Simulation summary

With GW (G0W0 from LDA), we obtain for B1 sodium chloride a calculated minimum vertical band gap of 8.099 eV. Experiment gives NaCl (Fm-3m) a band gap of 8.8 eV (single crystal, approximate, from Wannier-Mott exciton series limit). With HSE06, we obtain for the lithium copper scandium selenide LiCuSc2Se4 (space group I-42m, #121) ([100]–[001] shear strain: +5.4%) a calculated minimum vertical band gap of 2.628 eV. With HSE06+D3(BJ), we obtain for TeOH2 (space group Pca2_1, #29) a calculated minimum vertical band gap of 2.045 eV. With GGA-PBEsol, we obtain for Ag2CdGeTe2Se2 (space group C2, #5) (remark: doubtful: the gap is so narrow that the bands may be crossed or inverted) a calculated minimum vertical band gap of 0.051 eV. With r²SCAN0, we obtain for the scandium gallium aluminum nitride ScGaAl2N4 (space group P3m1, #156) a calculated minimum vertical band gap of 5.329 eV. With r²SCAN+D3(BJ), we obtain for alpha-ZnP2 (space group P43212) (+3% shear strain between [001] and [100]) a calculated minimum vertical band gap of 1.749 eV. When unstrained ZnP2 (P43212) is measured, the smallest direct gap is 2.46 eV (at an unstated temperature). Calculations on GaAl3N4 (space group R3m) with GGA-PBEsol yield a calculated minimum vertical band gap of 3.083 eV. In the lab, Al0.75Ga0.25N (alloy, wurtzite, P63mc) shows a band gap of 5.25 eV (film, 300 K, deep-UV photoluminescence). Calculations on gallium telluride (space group R-3m, #166) (+1.5% strain applied along the [11-20] axis) with HSE06+D3(BJ) yield a calculated minimum vertical band gap of 1.095 eV, a strain-induced change in total energy of 1.550 meV/atom and a uniaxial normal stress (compression negative) of 1.158 GPa. When GaTe (P63/mmc) is measured, the smallest direct gap is 1.45 eV (film, optical transmission). Calculations on AcSBr (space group P4/nmm) (+1.2% uniaxial strain along [001]) with r²SCANh yield a calculated minimum vertical band gap of 4.464 eV, a strain-induced change in total energy of 1.020 meV/atom and a uniaxial normal stress (compression negative) of 0.918 GPa. Calculations on K2SrGeCl6 (space group R3, #146) with evGW0@PBEsol yield a calculated minimum vertical band gap of 6.149 eV. With HSE06+D3(BJ), we obtain for 2H-tungsten diselenide (space group P6_3/mmc, #194) a calculated minimum vertical band gap of 1.940 eV. When WSe2 (P63/mmc) is measured, the smallest direct gap is 1.62 eV (300 K, piezoreflectance). With rMS-RPBEl, we obtain for SiSn (space group P-6m2, #187) (at 0.5 gigapascals) a calculated minimum vertical band gap of 0.379 eV. Calculations on the aluminum hafnium titanium oxide Al4HfTiO10 (space group Amm2, #38) with PBE0-1/3 yield a calculated minimum vertical band gap of 6.841 eV. Calculations on ScAl2N3 (space group I-4m2) (at 2.5 GPa) with rSCAN yield a calculated minimum vertical band gap of 2.901 eV. With WC, we obtain for magnesium hexafluorostannate (space group C2/m, #12) a calculated minimum vertical band gap of 5.188 eV. Calculations on 2H delafossite silver aluminate (+3% [0001] uniaxial strain, lateral dimensions fixed) with GGA-PBEsol yield a calculated minimum vertical band gap of 2.110 eV.